Simulation summary

formula; space group; system; functional; atomic volume [Å^3/atom]; measured
trigonal EuSnN₂; P3m1; -1% biaxial strain in the (10-10) plane; MACE-MPA-0 (machine-learned potential); 17.9; -
bcc chromium metal; -; -; DFT (r2SCAN); 11.2; volume 11.99 Å³/atom (diffraction)